Computed values

Fe6BGe2 (space group P-62m) by PBEsol → compression modulus 199 GPa
CuAl7 (space group Fmmm) by PBEsol → density of states N(E) averaged over approximately EF ± 0.2 eV 0.348 states/eV per atom
GaIn3As2PSb (space group Pm) by PBEsol → arithmetic mean of the Voigt and Reuss shear moduli 26.65 GPa, Young's modulus (Voigt–Reuss–Hill average) 68.82 GPa, highest zone-center phonon frequency of the computed cell 297.0 cm-1, Poisson's ratio from the Hill-averaged bulk and shear moduli 0.291, empirical Vickers hardness estimate 4.025 GPa, polycrystalline longitudinal elastic wave velocity vl 4.096 km/s
CaCu2Zn3 (space group P6/mmm) by PET-OMAD-S (machine-learned potential) → average volume per atom 16 Å^3/atom
SrTiF6 (space group R-3m), -0.75% biaxial strain in the (0001) plane by r2SCAN → strain component in the direction normal to (0001) 0.406 %
SrAg2SnSi (space group I4mm), on the lattice of SrMg2SnSi by PBEsol → theoretical band gap 0.0 eV
Zn6S3SeTe2 (space group P3m1) by r2SCAN → me* 0.16 mₑ
MgSc2SnO6 (space group R3), at 12 GPa by HSE06 → theoretical minimum direct band gap 6.041 eV
KAg2SbSe3S (space group Cm) by r2SCANh → theoretical minimum direct band gap 1.612 eV
CGe2Si5 (space group I-42m) by HSE06 → theoretical band gap 0.7 eV
VPt (space group Pm-3m) by r2SCAN (remark: without LO-TO splitting) → highest Γ-point phonon frequency 160 cm-1
zinc-blende MgSe (space group F-43m), -1.5% biaxial strain in the (110) plane by WC → theoretical band gap 2.5 eV [lab value: unstrained MgSe (zinc blende, F-43m): band gap = 4.05 eV (300 K)]
HgPbF6 (space group R-3) by r2SCAN → wavenumber of the lowest-lying optical phonon at the Brillouin zone centre (negative if imaginary) 67.30 cm-1, direction-averaged optical dielectric constant 2.862, orientationally averaged refractive index in the long-wavelength limit 1.692
Ta2Al3Sn (space group Fmmm) by HSE06 → density of states N(E) averaged over approximately EF ± 0.2 eV 0.204 states/eV per atom
GaAl5P3As3 (space group Pmm2) by PET-OMAD-S (machine-learned potential) → average volume per atom 22 Å^3/atom
Rb2PdF3Cl (space group Amm2) by PBEsol (remark: without LO-TO splitting) → highest Γ-point phonon frequency 511 cm-1
KSi (space group P3m1) by r2SCAN+D3(BJ) → density ρ 1.671 g/cc, average nearest-neighbor distance 2.849 Å, length of lattice vector a 3.950 Å, c-axis lattice parameter 9.886 Å, mean radius of the first coordination shell around the potassium site 3.373 Å
double perovskite Ba2CdWO6 by BEEF-vdW → average volume per atom 15 Å^3/atom
HfPd (space group P4/nmm) by AM05 → density of states N(E) averaged over approximately EF ± 0.2 eV 0.864 states/eV per atom
Cu3Ni (space group P63/mmc) by LDA → theoretical band gap 0.0 eV [lab value: Cu0.75Ni0.25 (alloy, Fm-3m): band gap = 0 eV (metallic, no gap)]
TiTa5 (space group C2/m) by PBEsol → wavenumber of the lowest-lying optical phonon at the Brillouin zone centre (negative if imaginary) 76.57 cm-1
NaIO3 (space group R3m) by AM05 → direction-averaged optical dielectric constant 3.381, orientationally averaged refractive index in the long-wavelength limit 1.839, double refraction (ne − no) -0.100 [lab value: NaIO3 (orthorhombic, Pnma): refractive index = 1.74 (at 589 nm, greatest principal value)]
YZrPd2Sb2 (space group P-3m1) by PBEsol+DMFT → theoretical band gap 0.0 eV
IrAgCuAl (space group F-43m), on the lattice of IrPdCuAl by HSE06 → wavenumber of the lowest-lying optical phonon at the Brillouin zone centre (negative if imaginary) 151.7 cm-1
Al4NP2As (space group Cm) by GFN1-xTB (tight binding) → arithmetic mean of the Voigt and Reuss shear moduli 35.44 GPa, Young's modulus (Voigt–Reuss–Hill average) 91.35 GPa, Poisson's ratio from the Hill-averaged bulk and shear moduli 0.289, empirical Vickers hardness estimate 5.352 GPa, polycrystalline longitudinal elastic wave velocity vl 6.492 km/s, transverse elastic wave velocity in the polycrystal 3.538 km/s
Rb2NaLiSe2 (space group P-4m2), on the lattice of Cs2NaLiSe2 by G0W0+BSE → index of refraction n at a wavelength of 589 nm accounting for electron-hole attraction 2.108
PdAgZn (space group I4mm) by PET-OMAD-S (machine-learned potential) → wavenumber of the lowest-lying optical phonon at the Brillouin zone centre (negative if imaginary) 122.3 cm-1
CaZn2P2 (space group P-3m1), +4.5% uniaxial strain along [11-20] by r2SCAN → length of lattice vector a 4.033 Å, c-axis lattice parameter 6.753 Å, density ρ 3.962 g/cc, average nearest-neighbor distance 2.519 Å, shortest Zn–X distance (X in the first shell) 2.421 Å, longest Zn–X distance (X = first-shell neighbor) 2.501 Å [lab value: unstrained CaZn2P2 (trigonal P-3m1 Zintl phase): a = 4.038, c = 6.836 Å (powder X-ray diffraction refinement)]
TaIrAl (space group Imma) by HSEsol → average volume per atom 15 Å^3/atom
Co4As3PSeS3 (space group R3) by PET-OMat-S (machine-learned potential) → elastic constant C44 112.7 GPa, highest zone-center phonon frequency of the computed cell 382.8 cm-1, mixing energy relative to Co4P4SeS3 and Co4As4SeS3 in the R3 structure -4.144 meV/atom, Poisson's ratio from the Hill-averaged bulk and shear moduli 0.205, polycrystalline longitudinal elastic wave velocity vl 6.424 km/s, transverse elastic wave velocity in the polycrystal 3.915 km/s
IrPdSi2 (space group Pmn21) by PET-OMat-S (machine-learned potential) → ΔEf -0.6 eV atom⁻¹
In3Ga2P2Sb3 (space group R3m) by r2SCAN → ΔEf -0.2 eV atom⁻¹